Simulation summary

[DD-PBE0] TaSc3O7 (C222_1): theoretical lowest direct bandgap = 5.574 eV
[HSE06] Au5Ge (C2/m) (remark: doubtful: it relaxed to a cell whose proportions differ from the given one's by over 8%; without LO-TO splitting): highest phonon wavenumber at q = 0 (without LO–TO splitting) = 159 1/cm
[rev-vdW-DF2] Pb5C4Ge (I-4m2), +1% biaxial strain in the (001) plane, other dimensions held: density of states within about 0.2 eV of the Fermi energy = 0.152 states/eV per atom
[optB88-vdW] Hf3Te (Pm-3m) (remark: doubtful: it includes the strain energy of another functional's geometry): E_f = -0.02 eV atom⁻¹
[OFR2] V3TaCN (Imm2), lattice parameters set to TaMo3CN values: density of states within about 0.2 eV of the Fermi energy = 0.962 states/eV per atom
[vdW-DF2] ScHfZr3 (Cm), +0.8% biaxial strain in the (001) plane: atomic volume = 24.4 Å^3/atom
[LAK] Hf2V3Rh (R-3m) (remark: doubtful: it includes the strain energy of another functional's geometry): E_f = -0.36 eV atom⁻¹
[r²SCAN] AuNiTi2 (P4mm): lattice parameter a = 3.166 Å, c-axis length = 6.024 Å, volumetric mass density = 9.664 g cm⁻³, avg. NN distance r_NN = 2.620 Å
[PBEsol] InCaCsBr2Cl4 (C2) (remark: without LO-TO splitting): highest phonon wavenumber at q = 0 (without LO–TO splitting) = 255 1/cm
[PBEsol+D3(BJ)] ordered CsLiMg0.5Zn0.5S2 (C222): E_f = -1.51 eV atom⁻¹
[LDA] NiCu3 (P4/mmm): density of states within about 0.2 eV of the Fermi energy = 0.580 states/eV per atom, average Fermi velocity = 4.867 10⁵ m/s
[r²SCAN+D4+SOC] Ag2O3 (Fdd2), +1.5% uniaxial strain along [001]: atomic volume = 12.4 Å^3/atom [experiment: unstrained Ag2O3 (Fdd2): volume 12.36 Å³/atom (diffraction)]